{"compound": "chalcopyrite InGaSb₂", "method": "HSE06 hybrid DFT", "calculated E_gap [eV]": 0.58, "measured": "Ga0.5In0.5Sb (alloy, F-43m): band gap 0.34 eV"}
{"compound": "double perovskite Ca₂AlTaO₆", "method": "r2SCAN meta-GGA", "D_calc [g/cm3]": 5.77, "energy relative to competing phases [meV atom⁻¹]": -30, "energy of cohesion [eV/atom]": 6.63}
{"compound": "orthorhombic Os₂Ga₅Si (001) surface", "space_group": "Fmmm, orthorhombic", "method": "RPBE", "adsorption energy of atomic hydrogen at the GGA-RPBE level [eV]": -0.16, "adsorption energy of atomic sulfur at the GGA-RPBE level [eV]": -0.99, "DFT-RPBE ΔΔE_ads(H − S) [eV]": 0.83}
{"compound": "BaLu2Se4", "space_group": "Pnma", "method": "r²SCAN+rVV10", "magnetic moment [μ_B/atom]": 0.00}
{"compound": "CsGaAl2As2Te2", "space_group": "P42/mmc", "method": "HSE06+D3", "calculated smallest valence-to-conduction band separation at the same k-point [eV]": 1.79, "calculated band gap including spin-orbit coupling [eV]": 1.63, "D_calc [g/cm3]": 4.92, "energy relative to competing phases [meV atom⁻¹]": 37}
{"compound": "orthorhombic Yb₂NiCdSn₂", "space_group": "Pmc2₁, orthorhombic", "method": "r2SCAN meta-GGA", "compression modulus [GPa]": 66}
{"compound": "TlBa2NbO6", "space_group": "R-3", "method": "HSE06 hybrid DFT", "V/N [Å^3/atom]": 14.8}
{"compound": "rhombohedral Sc₂PS", "space_group": "R-3m, rhombohedral", "method": "r²SCAN+rVV10", "D_calc [g/cm3]": 3.50, "energy relative to competing phases [meV atom⁻¹]": -3, "energy of cohesion [eV/atom]": 5.76, "DOS at E_F [per eV per atom]": 0.36}
{"compound": "triclinic InNbMo₂O₆", "space_group": "P-1, triclinic", "method": "r2SCAN meta-GGA", "V/N [Å^3/atom]": 15.1}
{"compound": "trigonal In₁₃Ga₃Sb₂₂", "space_group": "P3m1, trigonal", "method": "r²SCAN+rVV10", "V/N [Å^3/atom]": 32.9}
{"compound": "tetragonal Ba₃In₂O₆", "space_group": "I4/mmm, tetragonal", "method": "HSE06 hybrid DFT", "magnetic moment [μ_B/atom]": 0.00}
{"compound": "cubic Hf(SeO₃)₂ (100) surface", "space_group": "Pa-3, cubic", "method": "r²SCAN+rVV10", "surface energy [J/m^2]": 0.77}
{"compound": "cubic Hf₃GeO₈", "space_group": "P-43m, cubic", "method": "r2SCAN meta-GGA", "high-frequency relative permittivity": 4.59, "min. optical phonon freq. (Γ point) [cm-1]": 107, "maximum zone-center phonon frequency with LO-TO splitting [cm-1]": 765}
{"compound": "orthorhombic Cu₂WTe₄", "space_group": "Pban, orthorhombic", "method": "r²SCAN+rVV10", "magnetic moment [μ_B/atom]": 0.00}
{"compound": "AgPd7O12", "space_group": "P2/m", "method": "r²SCAN+U", "maximum atomic magnetic moment μ_max [μB]": 0.24, "saturation magnetization [T]": 0.00, "lowest energy among non-FM spin configurations, referenced to FM [meV per magnetic atom]": -19}
{"compound": "rhombohedral Sr₅PtSe₄", "space_group": "R-3m, rhombohedral", "method": "HSE06 hybrid DFT", "calculated E_gap [eV]": 2.21}
{"compound": "Mn2FeGa2Al", "space_group": "Cmmm", "system": "(131) surface, slab: large", "method": "r2SCAN meta-GGA", "meta-GGA (r2SCAN) adsorption energy for *H [eV]": -0.46}
{"compound": "tetragonal LuBiO₄", "space_group": "P4/nbm, tetragonal", "method": "r²SCAN+rVV10", "magnetic moment [μ_B/atom]": 0.00}
{"compound": "tetragonal Pt₄Cu₅", "space_group": "I4/mmm, tetragonal", "method": "r2SCAN meta-GGA", "compression modulus [GPa]": 210}
{"compound": "MoO₃-II", "space_group": "P2₁/m, monoclinic", "method": "optB86b-vdW", "V/N [Å^3/atom]": 12.8, "measured": "MoO3 (Pnma): volume 12.68 Å³/atom (diffraction)"}
{"compound": "orthorhombic La₂CuAlO₆", "space_group": "Pmna, orthorhombic", "method": "r2SCAN meta-GGA", "V/N [Å^3/atom]": 11.2}
{"compound": "tetragonal SrTa₁₉Ru₁₀", "space_group": "P4/mmm, tetragonal", "method": "r2SCAN meta-GGA", "remark": "the magnetic order is undecided", "maximum atomic magnetic moment μ_max [μB]": 0.21, "saturation magnetization [T]": 0.01, "magnitude of the spin polarisation of the Fermi-level density of states [%]": 13, "lowest energy among non-FM spin configurations, referenced to FM [meV per magnetic atom]": -4}
{"compound": "KTiO2", "space_group": "R-3m", "system": "(0001) surface", "method": "r2SCAN meta-GGA", "surface energy [J/m^2]": 0.37}
{"compound": "cubic HgSc₂S₄", "space_group": "Fd-3m, cubic", "method": "r²SCAN+rVV10", "V/N [Å^3/atom]": 22.2}
{"compound": "AcSi", "space_group": "Cmcm", "method": "r2SCAN meta-GGA", "magnetic moment [μ_B/atom]": 0.00}
{"compound": "rhombohedral FeCo₃Si₄", "space_group": "R3, rhombohedral", "method": "r2SCAN meta-GGA", "ΔH_f [eV/atom]": -0.42}
{"compound": "PrMgNi4", "space_group": "F-43m", "method": "r2SCAN meta-GGA", "remark": "4f moments left out; the magnetic order is undecided", "maximum atomic magnetic moment μ_max [μB]": 0.23, "saturation magnetization [T]": 0.09, "magnitude of the spin polarisation of the Fermi-level density of states [%]": 51, "lowest energy among non-FM spin configurations, referenced to FM [meV per magnetic atom]": 3}
{"compound": "K2Ba5F12", "space_group": "R-3m", "method": "r²SCAN+rVV10", "magnetic moment [μ_B/atom]": 0.00}
{"compound": "Eu6ClF13", "space_group": "P3", "method": "r2SCAN meta-GGA", "V/N [Å^3/atom]": 16.4}
{"compound": "La2WO6", "space_group": "P-3", "method": "r²SCAN+U", "mean specific surface energy of the Wulff polyhedron [J/m^2]": 0.79, "Wulff area fraction of the main facet family [%]": 64, "flatness of the crystal's equilibrium form": 1.11, "elongation of the Wulff shape": 1, "sphericity of the Wulff shape": 0.90, "formation energy E_f of 5 nm NPs [eV/atom]": -3.185}
{"compound": "LiTa2S6", "space_group": "P-31m", "system": "(21-30) surface", "method": "r²SCAN+D4", "surface energy [J/m^2]": 0.12}
{"compound": "orthorhombic CaMgS₂", "space_group": "Pmma, orthorhombic", "method": "PBEsol-1/2", "PBEsol-1/2 lowest direct band gap minus fundamental band gap [eV]": 0.04}